DFT results

Task: estimate the LDA force theorem, Monte Carlo result for Cu₅F₁₄ (No. 2) (transition: Curie).
Answer: Curie temperature by the force theorem 204 K

Q: What does PBE force theorem, Monte Carlo give for schreibersite (Fe₃P) (transition: Curie)?
A: The Curie temperature by the force theorem is 879 K.
Experiment gives it a Curie temperature of 716 K (crystalline compound).

Task: estimate the PBE force theorem, Monte Carlo result for Co₂HfSi (No. 225) (transition: Curie).
Answer: Curie temperature by the force theorem 421 K

Task: estimate the PBE force theorem, Monte Carlo result for YCo₅ (No. 74) (transition: Curie).
Answer: Curie temperature by the force theorem 1004 K
In the lab, YCo5 (P6/mmm) shows a Curie temperature of 987 K.

Q: What does PBE force theorem, Monte Carlo give for Heusler Co₂FeGe (transition: Curie)?
A: The Curie temperature by the force theorem is 875 K.
Experiment gives Co2FeGe (Fm-3m) a Curie temperature of 981 K (L2_1).

Task: estimate the PBE force theorem, Monte Carlo result for γ′-Fe₃PdN (transition: Curie).
Answer: Curie temperature by the force theorem 897 K

Task: estimate the PBE force theorem, Monte Carlo result for YFe₂Rh₃Sb₃ (No. 44) (transition: Curie).
Answer: Curie temperature by the force theorem 598 K

Q: What does PBE force theorem, Monte Carlo give for Co2VSi (Fm-3m) (transition: Curie)?
A: The Curie temperature by the force theorem is 415 K.

Q: What does PBE force theorem, Monte Carlo give for VMnNi₂Sb₂ (No. 115) (transition: Curie)?
A: The Curie temperature by the force theorem is 512 K.

Task: estimate the PBE force theorem, Monte Carlo result for Cu₃MnO₅ (No. 20) (transition: Curie).
Answer: Curie temperature by the force theorem 197 K